Calculated properties

SiSn [Fmmm, no. 69], biaxially strained by -2.4% in the (010) plane
functional: PBEsol
strain energy per atom: 11.39 meV per atom
mean in-plane normal stress in the tension-positive convention: -2.668 GPa

HfNb<sub>5</sub>N<sub>6</sub> [C2/m, no. 12]
functional: SevenNet-0 (machine-learned potential)
lowest Γ-point phonon frequency excluding acoustic modes (imaginary reported as negative): 74.03 cm⁻¹

GeS [P6<sub>3</sub>/mmc, no. 194]
functional: WC
remark: doubtful: it includes the strain energy of another functional's geometry
formation enthalpy: -0.19 eV/atom
experiment: GeS (orthorhombic, Pnma): formation enthalpy -69 kJ/mol, or -0.358 eV/atom

Mg<sub>2</sub>SnSiAs<sub>4</sub> [I-4, no. 82], biaxially strained by -3% in the (110) plane, cell otherwise fixed
functional: PBE
remark: doubtful: it includes the strain energy of another functional's geometry
strain energy per atom: 48.67 meV per atom

cubic HfO2 [Fm-3m], at 6 GPa
functional: PBEsol
m<sub>h</sub>* (harmonic average over directions): 0.701 mₑ

HfTa<sub>2</sub>Mo<sub>3</sub>C<sub>6</sub> [Pm, no. 6]
functional: PET-OMat-S (machine-learned potential)
volume per atom: 11.0 Å3/atom

CSi<sub>5</sub> [P3m1, no. 156]
functional: PBEsol
average DOS within approximately ±0.2 eV of the Fermi level: 0.133 states/eV per atom
G<sub>VRH</sub>: 56.92 GPa
isotropic Young's modulus in the Voigt–Reuss–Hill (VRH) scheme: 144.0 GPa
elastic constant C<sub>11</sub>: 157.4 GPa
elastic constant C<sub>12</sub>: 53.57 GPa
elastic constant C<sub>13</sub>: 65.48 GPa

rock-salt LiCl
functional: SCAN
ν<sub>VRH</sub>: 0.224
speed of sound (longitudinal, polycrystalline): 5.790 km/s
aggregate shear-wave velocity V<sub>S</sub>: 3.453 km/s
Debye temperature (elastic): 445.2 K
experiment: Poisson's ratio 0.217 (rock salt, 300 K, Hill average of measured single-crystal constants, ultrasonic pulse), longitudinal speed of sound 5.26 km/s (298 K), transverse speed of sound 3.058 km/s (298 K), Debye temperature 422 K (calorimetric, limit T to 0 K)

WMo<sub>7</sub>N<sub>8</sub> [P3m1, no. 156], biaxially strained by +1% in the (0001) plane
functional: r²SCAN
lattice constant a: 5.796 Å
c lattice constant: 5.608 Å
volumetric mass density: 9.849 g cm⁻³
average distance from each atom to its closest neighbor: 2.144 Å
shortest bond length from N to its first coordination sphere: 2.118 Å
maximum first-shell bond length around nitrogen: 2.234 Å

CsBa<sub>2</sub>PI<sub>2</sub> [P-6m2, no. 187]
functional: LDA
volume per atom: 40.5 Å3/atom

AlN [P-6m2]
functional: r2SCAN+rVV10
compression modulus: 108 GPa
experiment: AlN (wurtzite, P63mc): bulk modulus 220 GPa

Li<sub>8</sub>HfO<sub>6</sub> [R-3, no. 148]
functional: PBEsol
volume per atom: 8.7 Å3/atom

Zr<sub>2</sub>FeSe<sub>2</sub>S<sub>2</sub> [Cm, no. 8], biaxially strained by +1% in the (001) plane, cell otherwise fixed
functional: PBE
largest on-site spin moment: 2.275 μB
strain energy per atom: 1.749 meV per atom
mean in-plane normal stress in the tension-positive convention: 1.390 GPa

CdAl2SiO6 [P-6m2]
functional: RPBE
calculated band gap: 0.00 eV

TiW2NbO8 [Pmmm]
functional: PBE
formation enthalpy: -2.30 eV/atom

zinc-blende GaSb [F-43m]
functional: r²SCAN
volume per atom: 28.7 Å3/atom